Calculated properties

crystal  symmetry  system  functional  result  lab value
La4Pd3Rh  No. 2  -  r2SCAN  longest distance from La to its first shell of neighbours 3.308 Å  -
Br6C18  No. 43  at 1.5 GPa  HSE06+D3(BJ)  lowest optical phonon at the zone centre (negative if imaginary) 18.84 cm⁻¹  -
CuS3SnY  No. 11  +3% biaxial strain in the (001) plane  DD-RSH-CAM+SOC  calculated smallest direct gap 2.419 eV  -
Al3As2In3P4  No. 156  -  r2SCAN  formation energy -0.50 eV/atom  -
BCoFe2Mg  No. 123  -  PBEsol  net magnetic moment 0.81 μB/atom  -
Au2U  No. 65  -  PBEsol  calculated band gap 0.00 eV  -
BaPtZnGa2  I-4m2  -  vdW-DF2  density of states within about 0.2 eV of the Fermi level 0.470 states/eV per atom  -
Ti6Al2O  Fm-3m  -  PBEsol  bulk modulus 143 GPa  -
InN  F-43m  +2.25% shear strain between [110] and [001]  PBEsol  energy relative to the unstrained cell 1.924 meV/atom; shear stress 1.782 GPa  -
Cu2MnSn  No. 225  spins parallel  TM  volume 14.3 Å³/atom  Cu2MnSn (Fm-3m): volume = 14.72 Å³/atom (diffraction)
GeS3Sr  No. 221  -  PBEsol+SOC  density of states within about 0.2 eV of the Fermi level 0.474 states/eV per atom  -
C4NbSiTi2  No. 156  -  LDA  density of states within about 0.2 eV of the Fermi level 0.455 states/eV per atom  -